At the GGA-PBEsol level, Al2 Ga1 N3 in P3m1, trigonal (+3% shear deformation between [11-20] and [1-100]) shows a minimum optical phonon frequency ω_min at the Γ point (imaginary modes negative) of 143.5 cm-1, an average electronic part of the relative permittivity of 4.992 and a long-wavelength refractive index n_∞ averaged over polarisation directions of 2.234. In the lab, Al2 Ga1 N3 (alloy, P63mc) shows a refractive index of 2.176 (film, in the basal plane, prism coupling at 632.8 nm).
According to PBE+D3(BJ), C1 Na6 S1 in P-6m2, hexagonal has an average DOS within approximately ±0.2 eV of the Fermi level of 0.224 states/eV per atom.
At the optB88-vdW level, Re1 S1 Se1 in P6₃mc, hexagonal shows a formation enthalpy of -0.3 eV per atom.
At the r²SCAN level, niobium iron antimonide half-Heusler (+2.25% shear deformation between [001] and [110]) shows an average nearest-neighbour interatomic distance of 2.537 Å, a shortest Nb nearest-neighbour distance of 2.530 Å and a maximum distance from Nb to its first-shell neighbors of 2.600 Å.
According to SevenNet-l3i5 (machine-learned potential), Al3 Cu3 Ru2 in P-6m2, hexagonal has an incompressibility of 125 GPa.
At the SCAN level, Pb2TiSnO6 in I4mm shows a computed direct band gap of 3.044 eV.
At the LAK level, As3 In6 N2 Sb1 in P3m1, trigonal (remark: doubtful: the k-points may have missed a band edge, or a crossing of bands) shows a computed direct band gap of 0.517 eV.
At the SCAN level, SrPbZr2O6 in P4/mmm shows a formation enthalpy of -3.2 eV per atom.
According to GGA-PBEsol, Hg1 Mn1 S1 Se1 in P3m1, trigonal (at the lattice parameters of HgZnSSe) has a net spin moment of 1.2 μB/atom.
According to GGA-PBEsol, Al1 Cd2 in I4/mmm, tetragonal (at the lattice parameters of AlAu₂) has an average DOS within approximately ±0.2 eV of the Fermi level of 0.376 states/eV per atom.
At the r²SCAN level, Mg1 O5 Si1 Sn1 in Amm2, orthorhombic (+2.4% [001] uniaxial strain, lateral dimensions fixed) shows an electron effective mass m* of 0.36 m_0.
According to GGA-PBEsol, Br1 I2 K1 Sn1 in Amm2, orthorhombic has an electron effective mass m* of 0.11 m_0.
At the r²SCAN level, Hg2 Mg1 S3 in P3m1, trigonal shows an elastic stiffness coefficient c33 of 89.90 GPa, an elastic stiffness coefficient c44 of 13.95 GPa, a Poisson's ratio (Hill) of 0.374, a polycrystalline longitudinal sound velocity of 3.713 km s⁻¹, an aggregate shear-wave velocity V_S of 1.667 km s⁻¹ and a θ_D from elastic constants of 191.2 K.
At the GGA-PBE level, As1 In7 P6 in Imm2, orthorhombic (remark: doubtful: the gap is so narrow that the bands may be inverted) shows an electron effective mass m* of 0.02 m_0.
According to GGA-PBE, a sheet of mercuric iodide has an electron effective mass m* of 0.46 m_0.
According to GFN1-xTB (tight binding), S2 Se2 Ti1 W1 in P-6m2, hexagonal has an atomic volume of 18 A^3/atom.
At the GGA-PBEsol level, Ga2 S1 Te1 in R-3m, rhombohedral shows an average DOS within approximately ±0.2 eV of the Fermi level of 0.438 states/eV per atom and a mean Fermi velocity ⟨v_F⟩ of 8.461 10⁵ m/s.
According to GGA-PBEsol, Te5 Tl2 in I4/m, tetragonal (+1.6% equibiaxial strain in (110)) has a unit-cell parameter c of 7.501 Å, a mass per unit volume of 7.260 g/cm³, an average nearest-neighbour interatomic distance of 2.915 Å, a shortest Tl nearest-neighbour distance of 2.898 Å, a maximum distance from Tl to its first-shell neighbors of 2.904 Å and a strain component in the direction normal to (110) of -0.651 %.
According to SevenNet-0 (machine-learned potential), MnCu3 in Cmmm (-0.75% uniaxial strain along [010]) (remark: not the ground state) has an atomic volume of 12 A^3/atom.
According to GGA-PBE, Si2 Sn1 in I-4m2, tetragonal has a lattice parameter a of 4.141 Å, a unit-cell parameter c of 17.64 Å, a mass per unit volume of 3.841 g/cm³, an average nearest-neighbour interatomic distance of 2.512 Å and a closest interatomic contact involving tin of 2.590 Å.
According to vdW-DF-C09, Se1 Sn2 Te1 in Pmc2₁, orthorhombic has a computed band gap of 0.3 eV.
At the GGA-PBEsol level, Si2 Ta1 Zr1 in Pmc2₁, orthorhombic shows a computed band gap of 0.0 eV.
At the GGA-PBE level, Al2 Ga1 N4 Y1 in Pm, monoclinic shows an electron effective mass m* of 0.26 m_0.
At the GGA-PBE level, Cr1 O6 Pr2 V1 in P4/mmm, tetragonal shows a formation enthalpy of -2.8 eV per atom.
According to rVV10, B1 N2 Sb1 in P-6m2, hexagonal (at the lattice parameters of AlBN₂) has an average nearest-neighbour interatomic distance of 1.662 Å and a ⟨d_NN⟩ (Sb site, 3-fold coordination) of 1.662 Å.
According to GGA-PBE, Au3 Cd2 in C2/m, monoclinic has an average DOS within approximately ±0.2 eV of the Fermi level of 0.259 states/eV per atom.
According to r²SCAN, hafnium germanate in P-42₁m, tetragonal has a minimum optical phonon frequency ω_min at the Γ point (imaginary modes negative) of 98.86 cm-1.
At the GGA-PBE level, Sn5SSeTe3 in I4mm (+3% biaxial strain in the (110) plane, other dimensions held) shows an energy difference ΔE with respect to the unstrained lattice of 13.11 meV atom⁻¹ and a direction-averaged in-plane stress σ_ip (positive for tension) of 2.062 GPa.
According to GGA-PBE, Mg1 Si8 Sr3 in R32, rhombohedral has a formation enthalpy of -0.2 eV per atom.
At the GW (G₀W₀@PBE) level, Mg1 Pb1 Se1 Te1 in P3m1, trigonal shows a computed band gap of 1.4 eV.
According to r²SCAN, zinc-blende indium antimonide has an incompressibility of 44 GPa. In experiments on InSb (F-43m), the bulk modulus is 46.6 GPa (293 K).
According to PET-OMAD-S (machine-learned potential), C2 Si1 Ti1 in R3m, rhombohedral (at the lattice parameters of GeSiC₂) has a minimum optical phonon frequency ω_min at the Γ point (imaginary modes negative) of 287.3 cm-1.